DFT results

Task: estimate the r²SCAN result for cubic ZrCo2 [Fd-3m] (remark: doubtful: it includes the strain energy of another functional's geometry).
Answer: formation energy -0.2 eV per atom
Experiment gives it a formation enthalpy of -0.371 eV/atom (298 K, direct synthesis calorimetry).

Q: What does GGA-PBE give for monoclinic Mg5CdO6 [P2/m]?
A: The computed Eg^dir is 2.837 eV.

Task: estimate the r²SCAN result for tetragonal ordered Ta0.5Nb0.5 [P4/nmm].
Answer: ρ 12.60 g/cm3, average nearest-neighbor distance 2.859 Å, lattice parameter a 3.302 Å, lattice parameter c 13.24 Å and average distance from the Ta site to its first coordination shell 2.985 Å

Q: What does GGA-PBEsol give for monoclinic ZrSn3C4 [Pm] (P = 3 GPa)?
A: The volume is 15 Å³/atom.

Task: estimate the optB88-vdW result for ZrTaSe4 [P-3m1].
Answer: volume 24 Å³/atom

Task: estimate the GGA-PBE result for Sr2HfTiO6 [P4/mmm] (at 10 GPa).
Answer: volume change -5.321 %

Task: estimate the GGA-PBEsol result for diamond-cubic Ge [Fd-3m].
Answer: electronic DOS in a window of about ±0.2 eV centered on the Fermi energy 0.019 states/eV per atom

Q: What does r²SCAN give for β-quartz SiO2 (uniaxial strain ε = +2% along [0001])?
A: The strain energy is 1.791 meV/atom and the applied uniaxial stress (σ > 0 for tension) is 2.210 GPa.

Q: What does r²SCAN give for LiCu3O2 [Pn-3m]?
A: The volume is 11 Å³/atom.

Task: estimate the PET-OMAD-S (machine-learned potential) result for tetragonal PtH4 [I41md] (-2% (001) biaxial strain).
Answer: volume 8 Å³/atom

Q: What does GGA-PBEsol give for GaIn5N6 [P3m1] (-1.2% uniaxial strain along [0001])?
A: The volume is 15 Å³/atom.

Task: estimate the rev-vdW-DF2 result for GaB3N4 [Imm2] (at 3 GPa).
Answer: volume 10 Å³/atom